SrPbNb2O6 in P4/mmm, +2% uniaxial strain along [001] | WC | average DOS within approximately ±0.2 eV of the Fermi level: 0.328 states/eV per atom
Sn3Ge4Te7 in C2/m, +3% biaxial strain in the (010) plane | PBE | strain-induced change in total energy: 13.86 meV per atom | mean in-plane stress σ_∥ (positive = tensile): 2.213 GPa
TiSO5 in Pnma | PET-OMAD-S+D3(BJ) (machine-learned potential) | volume per atom: 13.5 Å^3/atom [measured: volume = 12.95 Å³/atom (298 K, diffraction)]
GeSi3 in R3m, (0001)-plane biaxial strain: +4.5%, cell clamped out of plane | Tersoff (force field) (remark: without LO-TO splitting) | highest Γ-point phonon frequency: 470 cm⁻¹ [measured: Si0.75Ge0.25 (diamond-type random alloy, Fd-3m): highest zone-centre phonon = 502 cm⁻¹ (film, 300 K, Raman scattering)]
β-tin(IV) nitride | PBE | B_0: 106 GPa [measured: Sn3N4 (γ, spinel, Fd-3m): bulk modulus = 149 GPa (equation of state)]
molybdenum mononitride in P63/mmc, -0.8% (0001) biaxial strain | PBE | unit-cell edge length a: 2.835 Å | lattice parameter c: 11.44 Å | crystallographic density D_x: 9.171 g/cm³ | mean distance to the closest neighbouring atom: 2.158 Å | minimum distance from N to its nearest neighbors: 2.142 Å | first-shell N bond distance (max.): 2.206 Å [measured: unstrained MoN (hexagonal): density = 9.2 g/cm³ (298 K)]
6H-silicon carbide in P63mc, -2% (0001) biaxial strain | PBEsol | volume per atom: 10.0 Å^3/atom [measured: unstrained SiC (6-layer polytype, P63mc): volume = 10.36 Å³/atom (diffraction)]
Ti2MoVSi4 in Pmm2, -1.5% (010) biaxial strain | PBE | first-shell Ti bond distance (max.): 2.894 Å | ε_⊥ (normal to the (010) plane): 1.037 %
CsCl-type ZrRh | vdW-DF-C09 | volume per atom: 17.3 Å^3/atom [measured: volume = 17.89 Å³/atom (diffraction)]
Li2NiTi3O8 in R3 | PBE+U | maximum site-projected spin moment: 1.800 Bohr magnetons
potassium selenide in Fm-3m, lattice fixed to that of K2Te | PBE | calculated lowest direct band-gap energy E_dir: 1.723 eV
In2Ga2Sb3P in R3m, ε_[11-20] = +3%, uniaxial | PBE | average transverse strain: -0.891 %
SnSi11 in C222, +0.75% (001) biaxial strain | PET-MAD-S 1.6 (machine-learned potential) | volume per atom: 16.6 Å^3/atom
BaCaTi2O6 in P4/mmm, 67% unlike-species pairs, P4/mmm ordering | PBEsol | E − E(Fm-3m ordering): -7.074 meV per atom
HfTa3Si4 in Pmm2 | LDA | average DOS within approximately ±0.2 eV of the Fermi level: 0.416 states/eV per atom
KBaFe4As4 in C2/m, (100)-plane biaxial strain: +2.25%, cell clamped out of plane | PBEsol | magnetic moment: 0.15 μB/atom
In2PAs in P3m1, uniaxially strained by -1.5% along [0001], zero transverse strain | LDA (remark: doubtful: the gap is so narrow that the bands may be crossed or inverted) | calculated lowest direct band-gap energy E_dir: 0.132 eV
NbOsO4 in Cmmm | r²SCAN | heat of formation: -1.87 eV/atom
aluminium oxide in R-3 | HSE06@PBE | calculated band gap: 7.74 eV [measured: Al2O3 (α (sapphire), R-3c): band gap = 8.8 eV]
AlBP2 in P3m1 | HSE06 | calculated lowest direct band-gap energy E_dir: 1.746 eV
Co2ZrSnH6 in Amm2, spins antiparallel between neighbouring (100) planes | PBE | crystallographic density D_x: 6.281 g/cm³ | mean distance to the closest neighbouring atom: 1.737 Å
Cd3HgZnS5 in Cm | HSE06 | calculated lowest direct band-gap energy E_dir: 1.843 eV
CrB-type CuZr, +3% (100) biaxial strain | r²SCAN | average DOS within approximately ±0.2 eV of the Fermi level: 0.938 states/eV per atom | ⟨v_F⟩: 2.504 10⁵ m/s | strain-induced change in total energy: 17.32 meV per atom | mean in-plane stress σ_∥ (positive = tensile): 5.308 GPa
TaNbCo6 in P4/mmm, +0.8% (001) biaxial strain | PBEsol | unit-cell edge length a: 5.122 Å | lattice parameter c: 3.568 Å | crystallographic density D_x: 11.13 g/cm³ | mean distance to the closest neighbouring atom: 2.540 Å | minimum distance from Nb to its nearest neighbors: 2.539 Å | first-shell Nb bond distance (max.): 2.561 Å